Computed values

CHGNet 0.3.0 (machine-learned potential) run on Cd3S2Se in Immm finished: volume = 21.9 Å³/atom
B3PW91 run on B3As2Sb in P3m1 finished: calculated band gap = 1.84 eV
r²SCAN run on In2Ga4PAs5 in Pmm2, -3.6% uniaxial strain along [001] (remark: without LO-TO splitting) finished: highest zone-center phonon frequency = 363 cm-1
BEEF-vdW run on Au2RhBa in R-3m finished: formation energy = -0.37 eV/atom
PET-OMat-S (machine-learned potential) run on RhZrHf4 in P4/mmm finished: volume = 20.8 Å³/atom
LAK run on AgLi3Cl4 in R3m, -1% biaxial strain in the (0001) plane finished: calculated smallest direct gap = 3.293 eV
PBEsol run on ThOsH6 in R-3m, at 2 GPa finished: static dielectric constant = 39.1
vdW-DF-cx run on bcc Mo, -1.6% biaxial strain in the (110) plane finished: density of states within about 0.2 eV of the Fermi level = 0.635 states/eV per atom, mean Fermi velocity = 8.035 10⁵ m/s, Drude plasma energy (mean over directions) = 8.990 eV, resistivity times mean free path, ρλ (mean over directions) = 5.729 10⁻¹⁶ Ω m², energy relative to the unstrained cell = 13.19 meV/atom, mean in-plane stress, positive in tension = -8.299 GPa; vs experimental value: Mo (Im-3m): product of resistivity and mean free path 7.7 10⁻¹⁶ Ω m² (film, 295 K, by Fuchs' model, Fuchs-Sondheimer fit of resistivity against thickness); unstrained Mo (Im-3m): plasma energy 7.2 eV (295 K, Drude fit)
PET-OMat-S (machine-learned potential) run on Al3Ga3P4As2 in P3m1 (remark: without LO-TO splitting) finished: highest zone-center phonon frequency = 449 cm-1
BEEF-vdW run on Ta3TiV2Cu2 in Pmm2 finished: volume = 15.6 Å³/atom
PBEsol+D3(BJ) run on zinc-blende GaN in F-43m finished: volume = 11.2 Å³/atom; vs experimental value: GaN (P63mc): volume 11.52 Å³/atom (diffraction)
MACE-MPA-0 (machine-learned potential) run on Co2CaSiSb in I4mm, +1.2% biaxial strain in the (001) plane finished: energy relative to the unstrained cell = 1.997 meV/atom, mean in-plane stress, positive in tension = 1.548 GPa